Computed values

* V5Ge3B (P63/mcm), (10-10) surface: RPBE adsorption energy of whole H2 in RPBE -0.21 eV
* Gd2S3-type Sc2O3 (Pnma), no spin: DFT (r2SCAN) density 4.43 g/cm³, cohesive energy 7.01 eV/atom; vs measured: Sc2O3 (Ia-3): density = 3.9 g/cm³, cohesive energy = 7.03 eV per atom (with the zero-point motion left in, extrapolated to 0 K, from enthalpies of formation and atomisation)